DFT results

formula & space group & system & method & remark & highest optical phonon frequency at Γ [cm^-1] & experiment \\
\hline
Co$_{2}$BaF$_{6}$ & No. 162 & ε_[11$\bar{2}$0] = +0.8%, uniaxial & MACE-MPA-0 (machine-learned potential) & without LO-TO splitting & 407 & - \\
Fe2AlB2 & Cmmm & - & PBEsol & without LO-TO splitting & 901 & - \\
PdHfGe & No. 216 & - & AM05 & without LO-TO splitting & 207 & - \\
In$_{4}$TeSe$_{2}$S & No. 6 & - & MACE-MPA-0+D3(BJ) (machine-learned potential) & without LO-TO splitting & 266 & - \\
In5NP2As2 & R3m & - & GFN1-xTB (tight binding) & without LO-TO splitting & 444 & - \\
Cu$_{5}$Ag & No. 123 & at 10 gigapascals & r²SCAN & without LO-TO splitting & 278 & - \\
Ir3Zn & P4/mmm & - & vdW-DF-cx & without LO-TO splitting & 216 & - \\
zirconium trialuminide (ZrAl$_{3}$) & No. 221 & at 12 gigapascals & HISS & without LO-TO splitting & 389 & - \\
Zn$_{4}$Ca$_{3}$BaGe$_{4}$ & No. 12 & -2.4% [001] uniaxial strain, lateral dimensions fixed & PBEsol & without LO-TO splitting & 252 & - \\
AlCuPdRh & No. 216 & +2% (111) biaxial strain & PBEsol & without LO-TO splitting & 306 & - \\
Ca$_{2}$SrSSe$_{2}$ & No. 71 & -1.2% (001) biaxial strain & r²SCAN & without LO-TO splitting & 241 & - \\
CuPdScMg & No. 216 & - & PBEsol & without LO-TO splitting & 276 & - \\
Al$_{3}$Ga$_{2}$O$_{8}$ & No. 12 & +2% (010) biaxial strain, out-of-plane dimension fixed & PBEsol & without LO-TO splitting & 720 & - \\
SnAg$_{4}$Sb & No. 123 & +1% (110) biaxial strain & PBEsol & without LO-TO splitting & 141 & - \\
GaCsTe$_{2}$ & No. 2 & - & r²SCAN & without LO-TO splitting & 232 & - \\
InPdRuMg & No. 216 & -2.4% (111) biaxial strain, out-of-plane dimension fixed & PET-OMAD-S (machine-learned potential) & without LO-TO splitting & 309 & - \\
SnTa$_{2}$ & No. 139 & - & PET-OMAD-S (machine-learned potential) & without LO-TO splitting & 191 & - \\
orthorhombic perovskite yttrium indium oxide & - & +3% (001) biaxial strain & CHGNet 0.3.0+D3(BJ) (machine-learned potential) & without LO-TO splitting & 598 & unstrained YInO3 (P63cm): highest zone-centre phonon = 611 cm⁻¹ (powder, 295 K, Raman) \\
Ag$_{2}$BaAs$_{2}$ & No. 139 & - & r²SCAN & without LO-TO splitting & 183 & - \\
Mn$_{3}$Sr$_{2}$As$_{2}$O$_{2}$ & No. 119 & keeping the Ba$_{2}$Mn$_{3}$As$_{2}$O$_{2}$ lattice & MACE-MPA-0 (machine-learned potential) & without LO-TO splitting & 357 & - \\
Ir$_{2}$Ti & No. 65 & - & PET-OMat-S (machine-learned potential) & without LO-TO splitting & 292 & - \\
Sn$_{2}$HfS$_{4}$Se$_{2}$ & No. 8 & - & PET-OMAD-S+D3(BJ) (machine-learned potential) & without LO-TO splitting & 325 & - \\
ordered In$_{0.25}$Ga$_{0.75}$N & No. 160 & +2.25% shear, axes [1$\bar{1}$00] and [11$\bar{2}$0] & GFN1-xTB (tight binding) & without LO-TO splitting & 510 & - \\
Zr3S5Te & P3m1 & - & r2SCAN+rVV10 & without LO-TO splitting & 341 & - \\